First-principles data

Crystal  Space group  Theory  Result  measured
ordered Al0.75In0.25  Pm-3m, cubic  PBEsol  D_calc 4.378 g/cm^3; avg. NN distance rNN 2.972 Å; lattice parameter a 4.203 Å; average distance between Al and its 12 nearest neighbours 2.972 Å; average distance between In and its 12 nearest neighbours 2.972 Å  -
In3Al3Sc2O12  R3, rhombohedral  PBEsol  D_calc 5.483 g/cm^3; avg. NN distance rNN 1.956 Å; lattice parameter a 5.199 Å; cell length c 27.45 Å; average distance between In and its 6 nearest neighbours 2.176 Å; average distance between Al and its 6 nearest neighbours 1.954 Å  -
SrNa2GeS4  I-42m, tetragonal  PBEsol  D_calc 2.942 g/cm^3; avg. NN distance rNN 2.442 Å; lattice parameter a 7.154 Å; cell length c 7.379 Å; average distance between Na and its 4 nearest neighbours 2.687 Å  SrNa2GeS4 (trigonal, R3c): density = 2.998 g/cm³ (calculated from X-ray cell)
ZrO2  Pca21  PBE  D_calc 5.874 g/cm^3; avg. NN distance rNN 2.077 Å; lattice parameter a 5.324 Å; lattice parameter b 5.101 Å; cell length c 5.130 Å; average distance between Zr and its 7 nearest neighbours 2.179 Å  a = 5.26, b = 5.068, c = 5.077 Å (diffraction, on the paper's own axes); ZrO2 (phase not stated): density = 6.1 g/cm³ (ceramic, hot isostatically pressed)